Calculated properties

When Ba2HgAuAs2 (space group P-6m2) is calculated with PBEsol, the density of states within about 0.2 eV of the Fermi energy is 0.686 states/eV per atom, the Hill-averaged shear modulus GH is 18.42 GPa, the VRH Young's modulus is 49.15 GPa, the C11 is 78.68 GPa, the C12 is 46.96 GPa and the C13 is 37.13 GPa.

When merenskyite (palladium ditelluride) (uniaxial [112̄0] strain of -1%) is calculated with r2SCAN, the density of states within about 0.2 eV of the Fermi energy is 0.460 states/eV per atom, the ⟨vF⟩ is 6.527 10⁵ m/s, the E_strain is 0.582 meV/atom and the uniaxial normal stress (compression negative) is -0.819 GPa.

We ran MN12-L on Y₄As₃Sb (space group Cmmm, No. 65) (at the lattice parameters of Sc₄As₃Sb) and found that its density of states within about 0.2 eV of the Fermi energy is 0.104 states/eV per atom.

We ran vdW-DF3-opt1 on Hf₂Pb (space group I4/mmm, No. 139) and found that its density of states within about 0.2 eV of the Fermi energy is 0.488 states/eV per atom and its ⟨vF⟩ is 3.556 10⁵ m/s.

When HfGe (space group Cmcm, No. 63) is calculated with r²SCAN+SOC, the density of states within about 0.2 eV of the Fermi energy is 0.295 states/eV per atom.

We ran SCAN on WVC₂ (space group Amm2, No. 38) and found that its density of states within about 0.2 eV of the Fermi energy is 0.708 states/eV per atom.

When Hg₃Zn₂Al (space group Cmmm, No. 65) is calculated with PBEsol, the density of states within about 0.2 eV of the Fermi energy is 0.293 states/eV per atom.

When SrCoGa (space group P4/nmm, No. 129) is calculated with HSE06, the density of states within about 0.2 eV of the Fermi energy is 0.200 states/eV per atom.

We ran r2SCAN on TiCu₂Al (space group P2/m, No. 10) and found that its density of states within about 0.2 eV of the Fermi energy is 0.798 states/eV per atom, its ⟨vF⟩ is 3.272 10⁵ m/s, its Drude plasma energy ħω_p averaged over directions is 4.606 eV and its (ρλ)_avg over directions is 9.555 10⁻¹⁶ Ω m².

We ran HSE12s on MgScInSi (space group Pmmm) (on the lattice of MgScInAl) and found that its density of states within about 0.2 eV of the Fermi energy is 0.386 states/eV per atom and its ⟨vF⟩ is 6.935 10⁵ m/s.

When Pb4GeSn3 (space group P2) is calculated with r2SCAN, the density of states within about 0.2 eV of the Fermi energy is 0.168 states/eV per atom.

When La₂PtCu (space group Amm2, No. 38) is calculated with WC, the density of states within about 0.2 eV of the Fermi energy is 0.961 states/eV per atom and the ⟨vF⟩ is 3.680 10⁵ m/s.

We ran SOGGA on EuMn₂Bi₂ (space group P3̄m1, No. 164) (remark: not the ground state) and found that its density of states within about 0.2 eV of the Fermi energy is 1.621 states/eV per atom, its degree of spin polarisation around EF is -18.78 % and its largest atomic spin magnetic moment is 6.581 μ_B.

When Ba2Cu2CoO2S2 (space group I4/mmm) (at 6 GPa) is calculated with EV93, the density of states within about 0.2 eV of the Fermi energy is 0.261 states/eV per atom, the degree of spin polarisation around EF is -66.14 % and the largest atomic spin magnetic moment is 1.823 μ_B. Experimentally, Ba2Cu2CoO2S2 (I4/mmm) at ambient pressure has an ordered moment of 4.5 μB (for Co, 5 K, powder neutron diffraction).

We ran OFR2 on Ba₂Mg₃Ge (space group R3̄m, No. 166) and found that its density of states within about 0.2 eV of the Fermi energy is 0.691 states/eV per atom.

When VRuAgZn (space group F-43m) is calculated with WC, the density of states within about 0.2 eV of the Fermi energy is 0.998 states/eV per atom, the ⟨vF⟩ is 2.768 10⁵ m/s, the degree of spin polarisation around EF is 27.25 % and the largest atomic spin magnetic moment is 0.975 μ_B.

When In2S2Te (space group Immm) (on the lattice of Lu2S2Te) is calculated with WC, the density of states within about 0.2 eV of the Fermi energy is 0.272 states/eV per atom.

We ran LDA (VWN) on MgIrGa (space group I4mm, No. 107) ((001) plane strained biaxially by +2%) and found that its density of states within about 0.2 eV of the Fermi energy is 0.485 states/eV per atom and its ⟨vF⟩ is 3.531 10⁵ m/s.

We ran vdW-DF-C09 on RuIr2CuAl4 (space group P4mm) and found that its density of states within about 0.2 eV of the Fermi energy is 0.235 states/eV per atom.

When CaNbB₄ (space group P6/mmm, No. 191) is calculated with r2SCAN, the density of states within about 0.2 eV of the Fermi energy is 0.314 states/eV per atom, the Drude plasma energy ħω_p averaged over directions is 4.528 eV, the intraband plasma frequency ωp (E ∥ ab) is 5.023 eV, the ħω_p,c is 3.323 eV, the (ρλ)_avg over directions is 12.69 10⁻¹⁶ Ω m² and the basal-plane resistivity scaling figure of merit (ρ0λ) is 10.85 10⁻¹⁶ Ω m².

We ran LDA on HfTiNb₆ (space group Cmmm, No. 65) and found that its density of states within about 0.2 eV of the Fermi energy is 1.634 states/eV per atom.

When HfV₃P₂ (space group I4mm, No. 107) (+1.5% (110) biaxial strain, out-of-plane dimension fixed) is calculated with r²SCAN+SOC, the density of states within about 0.2 eV of the Fermi energy is 0.742 states/eV per atom, the E_strain is 9.568 meV/atom and the average in-plane stress (σxx + σyy)/2 (tensile > 0) is 6.988 GPa.

When Au2AgIn2Sn (space group P-4m2) (-0.75% biaxial strain in the (001) plane) is calculated with HSE12s, the density of states within about 0.2 eV of the Fermi energy is 0.278 states/eV per atom and the average in-plane stress (σxx + σyy)/2 (tensile > 0) is -0.606 GPa.

When ScZnAg₂ (space group P4mm, No. 99) is calculated with HSE06, the density of states within about 0.2 eV of the Fermi energy is 0.418 states/eV per atom and the ⟨vF⟩ is 5.318 10⁵ m/s.